Calculated properties

We ran r2SCAN meta-GGA on monoclinic Mg3SbAs5 in Cc and found that its V/N is 22.8 Å3/atom.
When orthorhombic W3CrB4 in Imm2 is calculated with r2SCAN meta-GGA, the V/N is 9.9 Å3/atom.
When trigonal ScAgS2 in P3m1 is calculated with SCAN+rVV10, the V/N is 20.6 Å3/atom.
We ran PET-OMat-S (machine-learned potential) on tetragonal Ti4RuCoCu2 in P4mm and found that its V/N is 14.2 Å3/atom.
When trigonal BaV2CoO8 in P-3 is calculated with r2SCAN meta-GGA, the V/N is 14.8 Å3/atom.
When Pd6In2SnSb in Pmm2 is calculated with MACE-MPA-0 (machine-learned potential), the V/N is 19.6 Å3/atom.
When rhombohedral HfZr7C4N in R3m is calculated with PET-MAD-S 1.6 (machine-learned potential), the V/N is 15.9 Å3/atom.
We ran HSE06 hybrid DFT on orthorhombic Sc4CSe3 in Cmmm and found that its V/N is 18.3 Å3/atom.
When Mn6Al2GaB6 in C2/m is calculated with SevenNet-l3i5 (machine-learned potential), the V/N is 9.2 Å3/atom.
When monoclinic SbAsTe3 in C2/m is calculated with r2SCAN+D3(BJ), the V/N is 31.3 Å3/atom.
We ran r2SCAN meta-GGA on tetragonal ScCo4Sn2Ge4 in I-42m and found that its V/N is 15.9 Å3/atom.
When tetragonal Mg5Au3 in I4/mcm is calculated with EAM (force field), the V/N is 20.3 Å3/atom.
When tetragonal Ba2Sr4Bi3O2 in I4/mmm is calculated with r2SCAN meta-GGA, the V/N is 33.0 Å3/atom.
We ran DFT (PBEsol) on Ti3Pt2NiGe3 in Imm2 and found that its V/N is 16.4 Å3/atom.
We ran OFR2 on cubic InAu in Pm-3m and found that its V/N is 20.3 Å3/atom.
We ran DFT (PBEsol) on monoclinic CaIn2Te2S2 in C2 and found that its V/N is 28.6 Å3/atom.
We ran HSE06 hybrid DFT on SrZrAs2O8 in C2/m and found that its V/N is 15.2 Å3/atom.
We ran MACE-MPA-0 (machine-learned potential) on tetragonal PtPd5Ag4 in P4/mmm and found that its V/N is 16.4 Å3/atom.
We ran DFT (PBEsol) on orthorhombic Cr5Fe3 in Cmmm and found that its V/N is 11.0 Å3/atom.
When monoclinic NaAg3Al2B2S8 in C2 is calculated with r2SCAN meta-GGA, the V/N is 18.9 Å3/atom.
We ran DFT (PBEsol) on tetragonal VPt2Si3 in P-4m2 and found that its V/N is 16.0 Å3/atom.
When triclinic Cs3RbLi4Si2O8 in P1 is calculated with DFT (PBEsol), the V/N is 15.2 Å3/atom.
When Ti2MoAu in P4/mmm is calculated with r2SCAN meta-GGA, the V/N is 16.2 Å3/atom.
We ran HSEsol on monoclinic AuInBi in C2/m and found that its V/N is 25.5 Å3/atom.
Measurements on CeHg (Pm-3m) find a volume of 27.61 Å³/atom (diffraction). We ran MACE-MPA-0 (machine-learned potential) on cubic CeHg in Pm-3m and found that its V/N is 28.2 Å3/atom.
We ran r2SCAN meta-GGA on tetragonal ordered Sr0.8Ca0.2S in I4/mmm and found that its V/N is 26.7 Å3/atom.
Experiment gives Ti2O3 (R-3c) a volume of 10.44 Å³/atom (diffraction). We ran HSEsol on corundum-type Ti2O3 in R-3c and found that its V/N is 10.1 Å3/atom.
When cubic Ag6SbAsO8 in P23 is calculated with r2SCAN meta-GGA, the V/N is 15.0 Å3/atom.
When monoclinic Ca2Ag3In2 in C2/m is calculated with PET-MAD-S 1.6 (machine-learned potential), the V/N is 24.0 Å3/atom.
In experiments on CaMoO4 (I41/a), the volume is 12.98 Å³/atom (diffraction). When scheelite-type CaMoO4 in I41/a is calculated with r2SCAN meta-GGA, the V/N is 13.0 Å3/atom.
We ran HSE12s on orthorhombic Sc2LiAlGa in Pmc21 and found that its V/N is 19.8 Å3/atom.
When NaH (Fm-3m) is measured, the volume is 14.53 Å³/atom (diffraction). When NaH in Fm-3m is calculated with PET-OMAD-S (machine-learned potential), the V/N is 13.8 Å3/atom.